Computed values

- LaLuTaNbO8 in P2, -2% biaxial strain in the (010) plane: r2SCAN volume per atom 12.6 Å³/atom
- NiAs-type CrTe: r2SCAN magnetization M 2.00 μB/atom; vs expt.: saturation moment per atom 1.25 μB
- SSc<sub>4</sub>Se<sub>3</sub>Te<sub>2</sub>, two-dimensional (2D) nanosheet: PBE ionization potential (IP) 5.48 eV
- scandium gallium aluminum phosphide ScGa<sub>3</sub>Al<sub>2</sub>P<sub>6</sub> in P3m1, No. 156: PBEsol ρ 3.245 g cm⁻³, mean nearest-neighbour (NN) spacing 2.377 Å, unit cell dimension a 3.874 Å, c 19.44 Å, average P-site bond length (4 nearest neighbors) 2.394 Å
- calcite-type manganous carbonate: PBE0 magnetization M 0.00 μB/atom
- potassium tantalum bismuth oxide K<sub>2</sub>TaBiO<sub>6</sub> in Fm-3m, No. 225: PBEsol (remark: doubtful) mean clamped-ion dielectric constant 5.921, n<sub>avg</sub> (long-wavelength limit, mean over directions) 2.433
- molybdenum tin nitride MoSnN<sub>2</sub> in R-3m, No. 166, external pressure of 7.5 GPa: PBE volume per atom 12.5 Å³/atom
- HfS<sub>2</sub>Se<sub>2</sub>Sn in P3m1, No. 156, external pressure of 4 GPa: optB88-vdW (remark: without LO-TO splitting) highest optical phonon frequency at Γ 332 1/cm
- hafnium sulfide HfS<sub>2</sub>, two-dimensional (2D) nanosheet: PBEsol EA 5.21 eV
- 1T-S<sub>2</sub>Ta, uniaxial strain ∥ [1-100]: +1%: PBE+D3(BJ) electronic DOS in a window of about ±0.2 eV centered on the Fermi energy 0.480 states/eV per atom, ⟨v<sub>F</sub>⟩ 5.470 10⁵ m/s, strain energy 1.020 meV atom⁻¹, σ (uniaxial, tension positive) 1.648 GPa
- Ba2LaCu3O7 in Pmmm, -3% biaxial strain in the (001) plane: r2SCAN longest Ba bond length in the first coordination shell 2.979 Å, strain perpendicular to the (001) plane 2.615 %
- Ca2HfNbO6 in P4/mmm, on the lattice of Sr2HfNbO6: PBE electronic DOS in a window of about ±0.2 eV centered on the Fermi energy 0.252 states/eV per atom
- zinc-blende SiGe in F-43m: PBE compression modulus 74 GPa
- potassium sodium tantalum oxide KNaTa<sub>2</sub>O<sub>6</sub> in P4/mmm, No. 123: RPBE volume per atom 13.0 Å³/atom
- C<sub>8</sub>Si<sub>7</sub>Sn in P3m1, No. 156, -3% axial strain along [0001] at fixed cross-section: PBEsol mean nearest-neighbour (NN) spacing 1.863 Å, minimum first-shell distance around Si 1.817 Å, longest Si bond length in the first coordination shell 1.903 Å
- ScGa2AlO6 in Cm, at 10 GPa: PBE calculated band gap E<sub>g</sub> 3.28 eV
- Hf<sub>4</sub>S<sub>5</sub>Se<sub>3</sub> in P3m1, No. 156: PBE+D3(BJ) volume per atom 22.6 Å³/atom
- Br<sub>2</sub>ClCsPb in P4/mmm, No. 123: PBE formation enthalpy -1.45 eV/atom
- 2H-Ge, -2.4% equibiaxial strain in (10-10): Tersoff (force field) (remark: without LO-TO splitting) highest optical phonon frequency at Γ 351 1/cm; vs expt.: unstrained Ge (4-layer polytype, P63/mmc): highest zone-centre phonon 299 cm⁻¹ (powder, Raman)
- CdZnS2 in R3m: PBEsol (remark: without LO-TO splitting) highest optical phonon frequency at Γ 325 1/cm
- HfS<sub>2</sub>Se<sub>2</sub>Ti, two-dimensional (2D) nanosheet: MACE-MPA-0 (machine-learned potential) formation enthalpy -1.17 eV/atom
- barium selenide BaSe in P6<sub>3</sub>/mmc, No. 194, pressure 0.5 GPa, wurtzite (B4) input structure: HSEsol calculated minimum vertical band gap 3.147 eV; vs expt.: BaSe (phase not stated) at ambient pressure: smallest direct gap 3.66 eV (2 K, at X)
- magnesium hafnium zirconium oxide Mg<sub>2</sub>HfZrO<sub>6</sub> in P4/mmm, No. 123: HSE06@PBE calculated minimum vertical band gap 2.622 eV
- Zr3Fe2Si3 in Cmcm: PBE unit cell dimension a 3.852 Å, unit-cell edge length b 10.06 Å, c 12.98 Å